Calculated properties

1. Fe₃Co (Pmma, no. 51): PBEsol a 3.958 angstrom, unit-cell parameter b 2.792 angstrom, c 7.941 angstrom
2. Sc5AlN6 (P2/m), Mg substituting for Sc (site 3 of 3), 10% Mg: PBEsol a 5.408 angstrom, unit-cell parameter b 3.112 angstrom, c 7.630 angstrom, mean dopant–neighbour distance over the 6 closest atoms 2.266 angstrom, per-atom volume change ΔV/V0 -0.439 %
3. MoSe2, sheet: PBEsol a 3.268 angstrom, thickness excluding van der Waals radii 3.326 angstrom
4. LiZnPS₄ (I4̄, no. 82): PBEsol a 5.721 angstrom, c 8.881 angstrom; vs measured: a = 5.738, c = 8.914 Å (diffraction)
5. half-Heusler GdPtBi: PBEsol a 6.684 angstrom; vs measured: a = 6.68 Å (single crystal, X-ray diffraction)
6. Si₃C (P4̄m2, no. 115), Si-site Al (next to 4 Si), 16.7% Al-doped: r²SCAN a 3.285 angstrom, c 5.435 angstrom, mean dopant–neighbour distance over the 4 closest atoms 2.377 angstrom, per-atom volume change ΔV/V0 -0.154 %
7. MgZn2O3 (Cm), Li substituting for Zn (site 1 of 4), 1 in 12: PBEsol a 11.73 angstrom, unit-cell parameter b 3.248 angstrom, c 7.636 angstrom, mean dopant–neighbour distance over the 4 closest atoms 1.982 angstrom, per-atom volume change ΔV/V0 -0.822 %
8. Ge₅Si₉ (R3m, no. 160), Ge-site P (site 1 of 5), 1/15 substitution: PBEsol a 3.901 angstrom, c 66.53 angstrom, mean dopant–neighbour distance over the 4 closest atoms 2.333 angstrom, per-atom volume change ΔV/V0 -0.788 %
9. HfZrO4 (I-4m2), Sc substituting for Hf, 1 in 5: PBEsol a 4.001 angstrom, c 10.54 angstrom, mean dopant–neighbour distance over the 6 closest atoms 2.099 angstrom, per-atom volume change ΔV/V0 -0.011 %
10. ordered Mg₀.₂Zn₀.₈Te (Cm, no. 8): r²SCAN a 7.561 angstrom, unit-cell parameter b 4.366 angstrom, c 18.09 angstrom
11. Cu3Al (Pmmn): PBE a 4.237 angstrom, unit-cell parameter b 5.206 angstrom, c 4.523 angstrom, ρ 7.244 g cm⁻³, mean nearest-neighbour distance 2.596 angstrom, shortest interatomic contact 2.593 angstrom
12. KBiTe₂ (R3̄m, no. 166), Te-site As, -0.8% biaxial strain in the (0001) plane, 1/14 doping: PBE a 4.560 angstrom, c 25.05 angstrom, mean dopant–neighbour distance over the 6 closest atoms 3.242 angstrom, per-atom volume change ΔV/V0 -0.237 %
13. ordered Ba₀.₅Sr₀.₅TiO₃ (Pm, no. 6): PBEsol a 3.923 angstrom, unit-cell parameter b 7.842 angstrom, c 3.970 angstrom
14. CoNiAl₂, (110)-oriented film, approximately 8 Å thick: PBEsol a 3.998 angstrom, unit-cell parameter b 5.755 angstrom, mean nearest-neighbour distance 2.417 angstrom, thickness excluding van der Waals radii 6.204 angstrom
15. Ni₃Fe (I4/mmm, no. 139), Fe-site Pt, 1/8 substitution: PBE a 3.557 angstrom, c 7.122 angstrom, mean dopant–neighbour distance over the 12 closest atoms 2.560 angstrom, per-atom volume change ΔV/V0 1.322 %
16. SnGeSi₄ (Imm2, no. 44): PBEsol a 3.992 angstrom, unit-cell parameter b 3.998 angstrom, c 16.98 angstrom, ρ 3.721 g cm⁻³, mean nearest-neighbour distance 2.421 angstrom, minimum pair distance r_min (H atoms omitted) 2.382 angstrom